Calculated properties

MnCo₂Sn₃ [Cmmm] by HSE (remark: doubtful: it relaxed to a cell whose proportions differ from the given one's by over 8%) → E_form -0.1 eV/atom
ordered Sn₀.₂₅Ge₀.₇₅ [R3m] by HSE → average DOS within approximately ±0.2 eV of the Fermi level 0.019 states/eV per atom
KNbS₃ [R3̄] by MACE-MPA-0 (machine-learned potential) → elastic constant C44 4.18 GPa, Hill-averaged Poisson ratio 0.323, longitudinal sound speed in the polycrystalline material 3.586 km s⁻¹, shear sound speed (polycrystalline) 1.832 km s⁻¹, Debye temperature from elastic constants 204.0 K
ordered Mg₀.₈Zn₀.₂Se [R3m] by PET-OMat-S (machine-learned potential) (remark: without LO-TO splitting) → highest Γ-point phonon frequency 321 cm⁻¹
Cs2TiSe3 [Cmcm], +2% biaxial strain in the (010) plane by HSE → atomic volume 36 Å^3/atom
ordered InAs₀.₈Sb₀.₂ [R3m] by HSE → atomic volume 30 Å^3/atom
KLiCu₂Se₂ [C2/m] by MACE-MPA-0 (machine-learned potential) → Γ-point frequency of the computational cell's topmost phonon branch 290.9 cm⁻¹
SrCuO₆I [P312], under uniaxial strain of -0.75% in the [11̄00] direction by r2SCAN+D4 → largest on-site spin moment 1.022 μB, E(ε) − E(0) 0.343 meV atom⁻¹, uniaxial stress (tension positive) -1.080 GPa
Hf₂Mn₃Ga [R3̄m], +1% (0001) biaxial strain, out-of-plane dimension fixed by PET-OMat-S (machine-learned potential) (remark: without LO-TO splitting) → highest Γ-point phonon frequency 326 cm⁻¹
MgNb₂Ni₃ [P4/mmm], same cell size and shape as MgNb₂Ir₃ by GGA-PBEsol → lowest q = 0 optical phonon frequency ν_opt (minus sign if imaginary) 74.72 cm⁻¹
RuCu4Al3 [P3m1] by MACE-MPA-0 (machine-learned potential) → elastic constant C44 41.51 GPa, Hill-averaged Poisson ratio 0.336, longitudinal sound speed in the polycrystalline material 5.220 km s⁻¹, shear sound speed (polycrystalline) 2.593 km s⁻¹, Debye temperature from elastic constants 363.6 K
KBiSTe [R3m] by DFT-LDA → atomic volume 30 Å^3/atom
YTiB₄ [P6/mmm], same cell size and shape as YZrB₄ by GGA-PBEsol → resistivity ρ at 300 K 10 μΩ-cm
CsRbK₂Zn₂O₄ [Amm2] by GGA-PBEsol → shear sound speed (polycrystalline) 1.731 km s⁻¹, Debye temperature from elastic constants 205.3 K
tungsten phosphide [P6̄m2] by PET-OMAD-S (machine-learned potential) → bulk modulus B0 244 GPa
In₄Al₃P₆Sb [Cm] by optB88-vdW → theoretical VBM–CBM gap 1.1 eV
Cd5SSe4 [I-4] by PET-OMat-S (machine-learned potential) → atomic volume 29 Å^3/atom
LaTiTaO₆ [P3̄1c], (0001) in-plane biaxial strain of +0.5% by DD-PBE0 → theoretical VBM–CBM gap 5.7 eV
Ti₃Mo₃Al₂ [Pmm2], same cell size and shape as W₃Mo₃Al₂ by GGA-PBEsol → average DOS within approximately ±0.2 eV of the Fermi level 1.290 states/eV per atom
HfMo [Cmm2] by PET-OMAD-S (machine-learned potential) → atomic volume 18 Å^3/atom
PtS2Cl6 [P-1], at 2 GPa by rVV10 → atomic volume 23 Å^3/atom
NaCdPO4 [I-4], -1.5% biaxial strain in the (100) plane by r2SCAN+D3(BJ) → direction-averaged optical dielectric constant 2.468, long-wavelength index of refraction (isotropic average) 1.571
Ba₆SnGeO₂ [Fm3̄m] by vdW-DF3-opt1 → atomic volume 31 Å^3/atom
In2Al5P3Bi4 [R3m] by SevenNet-0 (machine-learned potential) → elastic constant C44 13.29 GPa, Hill-averaged Poisson ratio 0.351, longitudinal sound speed in the polycrystalline material 3.476 km s⁻¹, shear sound speed (polycrystalline) 1.666 km s⁻¹, Debye temperature from elastic constants 181.7 K
Rb₂CdThSe₄ [P2/m] by TASK → electron effective mass m* 0.57 m_0
rhombohedral lanthanum orthoferrite, +2.4% (0001) biaxial strain, out-of-plane dimension fixed by vdW-DF-C09 → average DOS within approximately ±0.2 eV of the Fermi level 0.568 states/eV per atom, spin polarisation of the electronic states near the Fermi level -53.22 %, largest on-site spin moment 3.303 μB [experiment: unstrained LaFeO3 (orthorhombic perovskite, Pnma): ordered moment 4.6 μB (for Fe)]
Zr₂Fe₂Al [C2/m] by HISS → average DOS within approximately ±0.4 eV of the Fermi level 0.368 states/eV per atom
La₂Cu₂GeZn [P6̄m2] by r²SCAN → ρλ along the c-axis 17.19 10⁻¹⁶ Ω m²
BaCdIn3 [I-4m2], -2% uniaxial strain along [100] by GGA-PBEsol → atomic volume 28 Å^3/atom
magnesium sesquicarbide [C2/m] by HSEsol → theoretical VBM–CBM gap 2.4 eV
Ti₄Pt₄In₂BiSb [I4̄], ε = +4.5% along [110], all other strain components zero by r²SCAN → theoretical lowest direct bandgap 0.759 eV
TaSnSe₂ [P6̄m2], under uniaxial strain of -1.5% in the [11̄00] direction by GGA-PBEsol → average DOS within approximately ±0.2 eV of the Fermi level 0.394 states/eV per atom, Fermi-surface average of vF 5.160 10⁵ m/s, E(ε) − E(0) 1.981 meV atom⁻¹, uniaxial stress (tension positive) -1.904 GPa